DFT results

Q: What does DFT-PBE give for GaIn2BN4 (No. 8)?
A: The lattice constant a is 11.93 Å, the lattice constant b is 3.315 Å, the lattice constant c is 5.570 Å, the density is 6.151 g/cm³, the mean distance to the nearest neighbour is 1.811 Å and the β of the conventional cell is 116.1 °.

Task: estimate the PBE0 result for Ge2N2O (No. 36).
Answer: calculated smallest direct gap 4.984 eV

In the lab, unstrained LaCrGe3 (hexagonal BaNiO3-type, P63/mmc) shows an ordered moment of 1.22 μB (for Cr, neutron diffraction).
Q: What does DFT-PBEsol give for LaCrGe3 (No. 194) ((10-10) in-plane biaxial strain of +3%)?
A: The density of states within about 0.2 eV of the Fermi level is 0.426 states/eV per atom, the spin polarisation near the Fermi level is -41.79 %, the largest spin moment on one atom is 1.454 μB, the energy relative to the unstrained cell is 20.61 meV/atom and the mean in-plane stress, positive in tension is 5.757 GPa.

Q: What does DFT-r2SCAN give for ordered Ge1.5Si1.5N4 (No. 5)?
A: The volume is 10.4 Å³ per atom.

Task: estimate the GW (G0W0 from PBEsol) result for CaMg2Bi2 (No. 164).
Answer: calculated band gap 1.03 eV

Task: estimate the MACE-MPA-0 (machine-learned potential) result for Pb2HfZrO6 (No. 225).
Answer: formation energy -2.62 eV per atom

Q: What does DFT-r2SCAN give for Ga3AlAs3Sb (No. 8) (+0.8% strain applied along the [001] axis)?
A: The hole mass (harmonic mean over directions) is 0.130 m_e, the energy relative to the unstrained cell is 0.512 meV/atom and the uniaxial stress, positive in tension is 0.891 GPa.

Task: estimate the DFT-PBEsol result for InGaAsSb (No. 25) ((001) in-plane biaxial strain of -0.75%).
Answer: lowest optical phonon at the zone centre (negative if imaginary) 46.23 cm⁻¹

Q: What does SevenNet-l3i5 (machine-learned potential) give for Mn6GaSn (No. 187)?
A: The volume is 13.9 Å³ per atom.

Task: estimate the SevenNet-l3i5 (machine-learned potential) result for CsRbLu2Se4 (No. 1).
Answer: formation energy -1.71 eV per atom

Task: estimate the PET-OMat-S (machine-learned potential) result for IrPtCu6 (No. 187) (remark: without LO-TO splitting).
Answer: highest zone-center phonon 236 cm⁻¹

Task: estimate the DFT-PBE result for FeCu5Ga3Sn (Cmcm).
Answer: formation energy 0.04 eV per atom